[vdW-DF-cx] wurtzite CdS, sheared by +1.5% between the [0001] and [1-100] axes (remark: without LO-TO splitting): highest-frequency Γ mode without LO–TO splitting = 296 cm⁻¹ [observed: CdS (F-43m): highest zone-centre phonon 246 cm⁻¹ (film, 4.1 nm, 100 K, in situ resonant Raman)]
[r2SCAN+rVV10] BeZn3S3Te (P3m1, #156): hole eff. mass (directional harmonic avg.) = 0.315 m_e
[r2SCAN meta-GGA] Sn5GeSi4C2 (Cm), -1% biaxial strain in the (001) plane: lattice parameter along the a axis = 6.802 Å, unit cell dimension b = 11.64 Å, lattice constant c = 6.891 Å, theoretical density = 5.178 g/cc, mean nearest-neighbour distance = 2.167 Å, shortest Ge nearest-neighbour distance = 2.125 Å
[HSE06 hybrid DFT] Y4In3GaSe2 (Pm), +2.4% uniaxial strain along [010], other dimensions held: calculated band gap = 0.00 eV
[r2SCAN meta-GGA] B2 CoAl (Pm-3m): density of electronic states g(E) within roughly 0.2 eV on either side of the Fermi level = 0.399 states/eV per atom, average v_F = 3.132 10⁵ m/s
[PET-MAD-S 1.6 (machine-learned potential)] LaSF (P6_3/mmc, #194): volume per atom = 19.5 Å^3/atom [observed: LaSF (P4/nmm): volume 19.09 Å³/atom (diffraction)]
[DD-RSH-CAM] Ga2AlP2Sb (Imm2, #44): calculated band gap = 1.37 eV
[HSE06+D3(BJ)] Ca3Sb2S4Te2 (R-3m, #166), (0001) plane strained biaxially by +1.5%, remaining dimensions unchanged: calculated band gap = 1.33 eV
[r2SCAN meta-GGA] strontium silver magnesium phosphide Sr3Ag2Mg2P4 (P-3m1, #164): lowest q = 0 optical phonon frequency ν_opt (minus sign if imaginary) = 56.93 cm⁻¹
[PET-MAD-S 1.6 (machine-learned potential)] CaAg4P2 (Cmmm): Hill-averaged shear modulus G_H = 23.71 GPa, VRH-averaged elastic modulus E = 64.52 GPa, ν (Hill average) = 0.360, polycrystalline longitudinal sound velocity = 3.984 km s⁻¹, polycrystalline transverse sound velocity = 1.861 km s⁻¹, θ_D from the mean sound velocity = 235.9 K
[r2SCAN meta-GGA] Li2SiSSe2 (Cmc2_1, #36): ΔH_f = -1.07 eV per atom
[GGA-PBEsol] intermetallic Ta5Rh (Cmmm, #65): resistivity ρ at 300 K = 16.2 μΩ cm